Calculated properties

SnGe [F-43m], (110) surface, 8.6 Å film, hydrogen-capped by GGA-PBE -> calculated energy band gap 0.53 eV
indium phosphide by B3PW91 -> calculated energy band gap 1.54 eV [lab value: band gap 1.35 eV (sphalerite, at Γ)]
InSbSeTe2 [R3m, rhombohedral], 2D sheet, 1 monolayer by HSE -> calculated energy band gap 1.05 eV
YPbPS, (110) film, about 12 Å thick (on the ordered crystal's own axes), with Sc for the outermost Y by revPBE -> calculated energy band gap 0.00 eV
moganite (silica) by HSE06@PBE -> calculated energy band gap 7.65 eV [lab value: SiO2 (phase not stated): band gap 9.0 eV (300 K)]
RuIrCo [P3m1, trigonal] by GGA-PBE -> calculated energy band gap 0.00 eV
disilicon dinitride oxide [Cmc21, orthorhombic] by PBE0 -> calculated energy band gap 7.29 eV
SnSSe [P21/m, monoclinic], 2D sheet, 1 monolayer by HSE -> calculated energy band gap 1.60 eV [lab value: SnSSe (alloy, P-3m1): band gap 1.59 eV (nanostructure, diffuse reflectance)]
ordered In0.75Al0.25P(11-20) slab [P3m1, trigonal], 10.2 Å thick layer by GGA-PBEsol -> calculated energy band gap 1.47 eV [lab value: In0.75Al0.25P (alloy, P63mc): band gap 2.05 eV (nanostructure, 300 K, cathodoluminescence)]
CsBaI3(010) slab [Pnma, orthorhombic], 5.2 Å thick layer by PBE0@PBE -> calculated energy band gap 5.75 eV
ordered AlP0.5As0.5 [Pmn21, orthorhombic] by AM05 -> calculated energy band gap 1.31 eV
GeCrTe3 [R-3, rhombohedral], 2D sheet, layer count 2 by HSE -> calculated energy band gap 0.93 eV [lab value: bulk GeCrTe3 (R-3): band gap 0.6 eV (indirect, approximate)]
3R-tungsten disulfide [R3m, rhombohedral] by r²SCAN+D3(BJ) -> calculated energy band gap 1.15 eV [lab value: optical gap 2.07 eV (3R)]
In4AlP2As3 [I-4m2, tetragonal] by PBEsol0 -> calculated energy band gap 1.78 eV
TiCrC2(11-20) slab [R-3m, rhombohedral], 5.9 Å thick layer by GGA-PBEsol -> calculated energy band gap 0.00 eV
lithium hydroxide [P4/nmm, tetragonal], 2D sheet, 1 monolayer by DFT-LDA -> calculated energy band gap 3.97 eV
NaSnN [P63mc, hexagonal] by GGA-PBEsol -> calculated energy band gap 1.05 eV
GaAlPSb, slab cut parallel to the (11-20) plane, ≈8-Å-thick layer with the outermost Sb substituted by Bi, indices in the ordered crystal's lattice basis by HSE06@PBE -> calculated energy band gap 1.60 eV
ordered AlP0.4As0.6 [R3m, rhombohedral] by PBE+D3(BJ) -> calculated energy band gap 1.40 eV
ordered GeSe1.5S0.5 [Cm, monoclinic] by B3LYP -> calculated energy band gap 2.16 eV
HfZrO4 [P21], (001) surface, 5.2 Å film by GGA-PBE -> calculated energy band gap 3.27 eV
AlGa3Te2SeS, 2D sheet by HSE -> calculated energy band gap 1.57 eV
Ga2Al2SbAs3 [Cm] by DFT-LDA -> calculated energy band gap 0.26 eV
CdAs [Pbca] by GGA-PBEsol (remark: doubtful: the gap is so narrow that the bands may be crossed or inverted) -> calculated energy band gap 0.12 eV
MgCdZnO3 [P3m1], (11-20) surface, 7.9 Å film by DFT-LDA -> calculated energy band gap 0.82 eV
AlInGaAs3 [P1, triclinic] by PBEsol+D3(BJ) -> calculated energy band gap 0.71 eV
ZnHgSSe(11-20) slab [R3m, rhombohedral], 6.1 Å thick layer by PBE0@PBE -> calculated energy band gap 2.94 eV
cesium hexachlorogermanate, slab cut parallel to the (111) plane, about 11 Å thick, with lithium in place of the outermost cesium by HSE -> calculated energy band gap 3.30 eV
YTlBr4(010) slab [Cmmm, orthorhombic], 5.2 Å thick layer by HSE06@PBE -> calculated energy band gap 4.39 eV
GaAl2InO6 [Cm, monoclinic] by GW (G0W0 from PBE) -> calculated energy band gap 3.99 eV
Pb2Al3GaO8 [P1, triclinic] by PBE0@PBE -> calculated energy band gap 5.97 eV
rocksalt tin antimonide(001) slab [Fm-3m, cubic], 9.3 Å thick layer by GGA-PBE -> calculated energy band gap 0.00 eV [lab value: bulk SnSb (phase not stated): band gap 0 eV (a metal, no gap)]